First-principles data

At the r²SCAN level, Co8Al3Si5 (P1) shows a V/N of 11.1 A^3/atom.
According to PET-MAD-S 1.6 (machine-learned potential), Cu$_2$SnTe$_3$ (Cm) has a V/N of 28.7 A^3/atom.
According to r²SCAN, Au$_5$Zn$_4$Ge (P4/mmm) has a V/N of 16.2 A^3/atom.
At the MACE-MPA-0 (machine-learned potential) level, TiCuAl2 (P4/mmm) (remark: doubtful: it relaxed to a cell whose proportions differ from the given one's by over 8%) shows a V/N of 14.5 A^3/atom.
Experimentally, VSe (P63/mmc) has a volume of 16.59 Å³/atom (diffraction). At the PET-OMat-S (machine-learned potential) level, VSe (Pnma) shows a V/N of 16.1 A^3/atom.
According to r²SCAN, Ca2CuS3 (C2/m) has a V/N of 21.0 A^3/atom.
According to PET-OMat-S (machine-learned potential), Mg3CuAl3Ge2 (P-62m) has a V/N of 17.7 A^3/atom.
In the lab, CsVP2S7 (C2) shows a volume of 24.78 Å³/atom (293 K, diffraction). At the r²SCAN level, CsVP$_2$S$_7$ (C2) shows a V/N of 26.0 A^3/atom.
At the optB88-vdW level, LaYTaNbO$_8$ (C2) shows a V/N of 13.2 A^3/atom.
According to GGA-PBEsol, MnRu$_5$ (Amm2) has a V/N of 12.9 A^3/atom.
According to GGA-PBEsol, ordered Hf$_{0.5}$Ti$_{0.5}$S$_2$ (P2$_1$) has a V/N of 18.2 A^3/atom.
According to GGA-PBEsol, Y$_5$Bi$_4$S (I4/m) has a V/N of 28.4 A^3/atom.
At the HSE06 level, CsLiAg2Br4 (I222) (remark: doubtful: two programs disagree under PBEsol) shows a V/N of 34.3 A^3/atom.
According to r²SCAN, CaMgFe$_6$O$_{10}$ (Amm2) has a V/N of 10.2 A^3/atom.
According to LDA, Nb$_4$Ag$_3$ (P6/mmm) has a V/N of 17.0 A^3/atom.
According to r2SCAN+D3(BJ), BaSrTl$_4$O$_4$ (P2/m) has a V/N of 21.5 A^3/atom.
According to GGA-PBEsol, Ba$_2$CuAg$_3$O$_4$ (C2/m) has a V/N of 17.7 A^3/atom.
At the PET-OMat-S (machine-learned potential) level, Ag$_2$CdSiS$_2$Se$_2$ (Fmm2) shows a V/N of 24.6 A^3/atom.
According to GGA-PBEsol, RuRh$_3$Al$_8$ (Immm) (remark: doubtful: it relaxed to a cell whose proportions differ from the given one's by over 8%) has a V/N of 13.9 A^3/atom.
At the GGA-PBEsol level, K$_3$RbCd$_2$Cl$_4$Br$_4$ (Amm2) shows a V/N of 31.3 A^3/atom.
At the r²SCAN level, MnFe$_3$Co$_{10}$ (Pm) (remark: doubtful) shows a V/N of 11.3 A^3/atom.
According to PET-OMat-S (machine-learned potential), SnGe3 (P2/m) has a V/N of 27.1 A^3/atom.
According to r²SCAN, Ag$_2$BiSbF$_8$ (I4/mmm) has a V/N of 14.8 A^3/atom.
According to GGA-PBEsol, Mg$_8$RuRh$_3$Ir$_2$Au$_2$ (Pm) has a V/N of 15.1 A^3/atom.
According to MACE-MPA-0 (machine-learned potential), NbVIr$_6$ (P$\bar{6}$m2) has a V/N of 14.6 A^3/atom.
Measurements on Cs2TlCl5 (Pnma) find a volume of 32.49 Å³/atom (diffraction). At the r²SCAN level, Cs$_2$TlCl$_5$ (I4mm) shows a V/N of 37.0 A^3/atom.
According to PBEsol+D3(BJ), tetragonal BaSrAgSbO6 (I-4, #82) has a V/N of 13.7 A^3/atom.
According to HSE06, Ag$_2$TiTe$_3$ (Cmc2$_1$) has a V/N of 31.8 A^3/atom.
According to GGA-PBEsol, Ca$_2$Mg$_3$InZn$_8$ (P$\bar{4}$m2) has a V/N of 18.6 A^3/atom.
According to r²SCAN, PdAg2 (I4/mmm) has a V/N of 16.4 A^3/atom.
At the MACE-MPA-0 (machine-learned potential) level, RuBiSb (P2$_1$/c) shows a V/N of 23.3 A^3/atom.
At the MEAM (force field) level, TiV$_3$ (P4/nmm) shows a V/N of 14.7 A^3/atom.